Computed values

At the SevenNet-0 (machine-learned potential) level, trigonal HfSiC2 [P3m1] shows a cell volume per atom of 13.0 Å^3/atom.

According to DFT-PBEsol, cubic tellurium [Pm-3m] (under 3 GPa) has a cell volume per atom of 29.9 Å^3/atom. In the lab, Te (P3121) at ambient pressure shows a volume of 33.94 Å³/atom (diffraction).

According to PET-OMAD-S (machine-learned potential), trigonal Ga5AlAs6 [P3m1] (+2.4% (0001) biaxial strain) has a cell volume per atom of 23.6 Å^3/atom.

At the DFT-PBEsol level, tetragonal Cu3Te2 [P4mm] (+4.5% (001) biaxial strain) shows a cell volume per atom of 19.7 Å^3/atom.

At the DFT-PBEsol level, monoclinic silver metaniobate [C2/m] shows a cell volume per atom of 16.2 Å^3/atom. Experiment gives AgNbO3 (Pbcm) a volume of 12.15 Å³/atom (292 K, diffraction).

According to DFT-PBE, tetragonal SrCoSO2 [P4/mmm] has a cell volume per atom of 14.5 Å^3/atom.

At the PET-OMat-S (machine-learned potential) level, cubic LiC [Fm-3m] shows a cell volume per atom of 9.6 Å^3/atom. In the lab, LiC (Immm) shows a volume of 11.99 Å³/atom (diffraction).

At the DFT-PBE level, rhombohedral zinc germanium dinitride [R3m] (+1.6% (0001) biaxial strain) shows a cell volume per atom of 12.4 Å^3/atom. In experiments on unstrained ZnGeN2 (Pna21), the volume is 11.40 Å³/atom (diffraction).

At the PBE+D3 level, trigonal MgZnTe2 [P3m1] (+2.4% (0001) biaxial strain) shows a cell volume per atom of 31.8 Å^3/atom.

According to PBE+U, rhombohedral Ba2CrTeO6 [R-3m] has a cell volume per atom of 15.1 Å^3/atom.

At the rev-vdW-DF2 level, TaGe2Sb [P3m1] shows a cell volume per atom of 24.7 Å^3/atom.

According to DFT (LDA), zinc-blende indium monoarsenide [F-43m] has a cell volume per atom of 27.4 Å^3/atom. When it is measured, the volume is 27.79 Å³/atom (diffraction).

According to WC, Cu2S [Pn-3m] has a cell volume per atom of 19.6 Å^3/atom. In the lab, Cu2S (P43212) shows a volume of 15.02 Å³/atom (diffraction).

According to DFT-PBEsol, orthorhombic HfWTi2O8 [C222] has a cell volume per atom of 12.4 Å^3/atom.

According to revPBE, MnP-type platinum monosilicide (uniaxial [001] strain of +2%) has a cell volume per atom of 15.7 Å^3/atom. When unstrained PtSi (Pnma) is measured, the volume is 14.79 Å³/atom (diffraction).

According to MACE-MPA-0 (machine-learned potential), rhombohedral Mn2Fe5 [R-3m] (uniaxial [0001] strain of +3%) has a cell volume per atom of 11.2 Å^3/atom.